Simulation summary

epsilon-FeSi (P213), -1% biaxial strain in the (111) plane
functional: GGA-PBE
remark: doubtful: the gap is so narrow that the bands may be crossed or inverted
calculated energy gap: 0.13 eV
measured: unstrained FeSi (cubic B20, P213): band gap = 0.07 eV (single crystal, 10 K, infrared reflectivity with Kramers-Kronig analysis)

CsCl-type MgAu, (111) in-plane biaxial strain of +3%
functional: revPBE+D3(BJ)
volume: 17.5 Å³/atom
measured: unstrained MgAu (Pm-3m): volume = 17.48 Å³/atom (diffraction)

orthorhombic Y2Sc3Al2InN8 (No. 25)
functional: HSE06+D3(BJ)-ATM
calculated minimum direct band gap: 1.738 eV

orthorhombic InGaAlP3 (No. 44)
functional: HSE06@PBE
calculated minimum direct band gap: 2.102 eV

rhombohedral GeCr2SiTe6 (No. 146), [1-100]–[11-20] shear strain: +2.25%
functional: rVV10
largest single-site spin moment (m_max): 2.993 μ_B
total energy per atom referenced to zero strain: 1.529 meV/atom
stress in shear: 0.759 GPa

VOBr, 2D slab
functional: BLYP
net magnetization: 0.67 Bohr magnetons per atom

ScIn2Al3N6 (P3m1)
functional: MACE-MPA-0 (machine-learned potential)
volume: 13.0 Å³/atom

tetragonal Au2CdSiSe4 (No. 82)
functional: PBE+D3(BJ)
remark: doubtful
near-Fermi-level density of states (DOS, window half-width ≈ 0.2 eV): 0.019 states/eV per atom

tetragonal HfNbN2 (No. 123)
functional: GGA-PBE
volume: 11.3 Å³/atom

tetragonal InPO4 (No. 141)
functional: GGA-PBEsol
electron band mass: 0.34 m0

rhombohedral Sc3BN4 (No. 166)
functional: GGA-PBEsol
calculated density: 4.325 g/cc
mean nearest-neighbour distance: 2.110 Å
lattice parameter a: 3.040 Å
cell length c: 29.02 Å
⟨dNN⟩ (B site, 6-fold coordination): 1.990 Å

hexagonal Ni6BSi2 (No. 189), (0001) in-plane biaxial strain of +0.5%
functional: GGA-PBE
ε⊥ (normal to the (0001) plane): -0.829 %

K3Br2I (P-6m2)
functional: GGA-PBEsol
mh* (harmonic average over directions): 1.231 m0
VRH shear modulus G: 6.57 GPa
E_Hill: 17.04 GPa
stiffness matrix element C11: 19.79 GPa
stiffness matrix element C12: 10.90 GPa

tetragonal InGaAl2Sb4 (No. 115)
functional: r2SCAN meta-GGA
remark: without LO-TO splitting
ω_max(Γ): 330 cm^-1

La2ZnTi3O10 (I-4m2), at 4 GPa
functional: GGA-PBE
volume: 12.3 Å³/atom

monoclinic HfPtS2Se2 (No. 6), [010]–[100] shear strain: +6.75%
functional: GGA-PBE
remark: doubtful
electron band mass: 0.52 m0

orthorhombic ZrTaSi4 (No. 22)
functional: GGA-PBEsol
formation energy from the elements: -0.61 eV/atom

orthorhombic TaNbP2 (No. 25)
functional: DFT-LDA
volume: 15.4 Å³/atom

WSi2 (Fm-3m)
functional: DFT-LDA
remark: doubtful: it includes the strain energy of another functional's geometry
ΔE relative to the MoSi2-type structure: 903.9 meV/atom

WMoO4 (P-421m)
functional: GGA-PBEsol
volume: 11.0 Å³/atom

TiSi5C6 (P3m1)
functional: GGA-PBEsol
remark: doubtful
ε(0): 14.0

brownmillerite Sr2In2O5 (Ima2), +1.6% uniaxial strain along [100]
functional: r2SCAN meta-GGA
first-shell Sr bond distance (max.): 2.821 Å
average transverse strain: -0.524 %

rhombohedral Ga3AlSb4 (No. 160), uniaxial strain ε = -1% along [0001]
functional: r²SCAN+D3(BJ)
volume: 28.4 Å³/atom

trigonal Pb2HgS2Te (No. 156)
functional: GGA-PBE
formation energy from the elements: -0.32 eV/atom